Computed values

Task: estimate the MACE-MPA-0 (machine-learned potential) result for orthorhombic BaSi2 in Pnma (+1.6% biaxial strain in the (010) plane).
Answer: mean atomic volume 29.7 A^3/atom
Measurements on unstrained BaSi2 (Pnma) find a volume of 29.03 Å³/atom (diffraction).

Task: estimate the PET-OMat-S (machine-learned potential) result for Pr2Fe3CuB4 in C222.
Answer: G_VRH 71.73 GPa, polycrystalline Young's modulus (Hill) 179.5 GPa, Voigt-Reuss-Hill Poisson ratio ν_VRH 0.251, longitudinal acoustic velocity (polycrystalline average) 5.578 km s⁻¹, vt (polycrystal) 3.215 km s⁻¹ and Debye temperature from elastic constants 448.5 K

Task: estimate the DFT (PBEsol) result for tetragonal ordered Mg0.75Zn0.25Au in P4/mmm (remark: without LO-TO splitting).
Answer: top zone-centre optical mode 266 1/cm

Task: estimate the r2SCAN+D3(BJ)-ATM result for tetragonal BrFK in I4/mmm.
Answer: mean atomic volume 23.4 A^3/atom

Task: estimate the PET-MAD-S 1.6 (machine-learned potential) result for FrScTe2 in P63/mmc.
Answer: lowest Γ-point phonon frequency excluding acoustic modes (imaginary reported as negative) 27.23 1/cm

Task: estimate the r2SCAN meta-GGA result for tetragonal ordered Ga0.75Al0.25N in I-42m.
Answer: mean atomic volume 11.2 A^3/atom

Q: What does DFT (PBEsol) give for tetragonal CuGaNi2 in P4/mmm (applied [110]–[001] shear of +2.25%) (remark: without LO-TO splitting)?
A: The top zone-centre optical mode is 283 1/cm.

Q: What does HSE12s give for tetragonal AgAuSc in I4mm?
A: The bulk modulus K is 107 GPa.

Q: What does r2SCAN meta-GGA give for Ti2MoNi in P4/mmm?
A: The theoretical density is 7.130 g/cm³, the average nearest-neighbor distance is 2.663 angstrom, the a-axis lattice constant is 3.111 angstrom, the c lattice constant is 6.026 angstrom and the average Ni-site bond length (14 nearest neighbors) is 2.839 angstrom.

Q: What does HSE06 hybrid DFT give for trigonal Hf2N3Y in P-3m1 (remark: doubtful: it includes the strain energy of another functional's geometry)?
A: The E_form is -1.82 eV/atom.

Q: What does optB86b-vdW+U give for trigonal BaO8PdV2 in P-3 (+2% equibiaxial strain in (11-20), other strain components zero)?
A: The calculated electronic band gap is 1.82 eV.

Q: What does PET-OMAD-S (machine-learned potential) give for tetragonal PdPtS2 in I4122?
A: The E_form is -0.44 eV/atom.